According to DFT-r2SCAN, Cs2Be2PtSe4 (No. 12) has a ΔH_f of -1.0 eV per atom.

According to DFT-PBE, Ti2Pb2C (No. 194) has a ΔH_f of -0.4 eV per atom.

According to r²SCAN+D4, (C6O2Cl4)(Cl2) (No. 14) has a ΔH_f of -0.2 eV per atom.

According to DFT-r2SCAN, B2 HfRu has a ΔH_f of -0.9 eV per atom. Measurements on it find a formation enthalpy of -183.6 kJ/mol (calorimetry).